compound & space group & method & remark & ΔEf [eV/atom] & expt. \\
\hline
YRu2Ga3 & P6/mmm, hexagonal & OFR2 & - & -0.44 & - \\
Mg6TiO8 & Fm-3m & DFT (LDA) & - & -3.11 & - \\
LuBi2O4Cl & P4/mmm, tetragonal & MACE-MPA-0 (machine-learned potential) & - & -2.22 & - \\
Sc3As2Bi & P-3m1, trigonal & DFT-PBEsol & - & -1.18 & - \\
Sc2O & P63mc, hexagonal & DFT-PBEsol & - & -2.03 & - \\
Ba3Au2Cd2As4 & P-3m1, trigonal & DFT (LDA) & doubtful: it includes the strain energy of another functional's geometry & -0.80 & - \\
ZrSn & P4/mmm & DFT (LDA) & - & -0.51 & - \\
ordered Mg0.75Zn0.25ZrBi & I4mm, tetragonal & rev-vdW-DF2 & doubtful: it includes the strain energy of another functional's geometry & -0.36 & - \\
nadorite (PbSbO2Cl) & - & rSCAN & doubtful: it includes the strain energy of another functional's geometry & -1.50 & - \\
La2S3 & C2/m, monoclinic & DFT-r2SCAN & - & -2.41 & La2.667S4 (alloy, I-43d): formation enthalpy -1573 kJ/mol (experimental value quoted from earlier thermochemical work) \\
Cs4HgP2 & R-3m & DFT-PBEsol & - & -0.38 & - \\
CdCN2 & R-3m & DFT (LDA) & doubtful: it includes the strain energy of another functional's geometry & -0.03 & - \\
LaAlCl6 & Fm-3m & AM05 & - & -1.82 & - \\
SrAuSi & Pmma, orthorhombic & rSCAN & doubtful: it includes the strain energy of another functional's geometry & -0.63 & - \\
Si4GePt3 & R3, rhombohedral & DFT-r2SCAN & - & -0.16 & - \\
Hf2SnVO8 & Cmm2, orthorhombic & DFT-HSE06 & - & -2.82 & - \\
Mg4PdAl & I422 & DFT (LDA) & - & -0.30 & - \\
ordered Rb0.5K1.5NaP & P3m1, trigonal & DFT-PBEsol & - & -0.27 & - \\
Cd2AlBiO6 & R3, rhombohedral & DFT-HSE06 & - & -1.43 & - \\
ordered Cd0.2Hg0.6Zn0.2Te & R3m, rhombohedral & SOGGA11 & - & -0.35 & - \\
LaBiO2Se & I4mm, tetragonal & MACE-MPA-0+D3(BJ) (machine-learned potential) & - & -2.23 & - \\
Ca2AuGa3 & Cm, monoclinic & DFT-HSE06 & doubtful: it includes the strain energy of another functional's geometry & -0.62 & - \\
Sr2RuRhGe2 & P-4m2, tetragonal & revTPSS & - & -0.61 & - \\
NbMo2Se2Te4 & P3m1, trigonal & OFR2 & doubtful: it includes the strain energy of another functional's geometry & -0.51 & - \\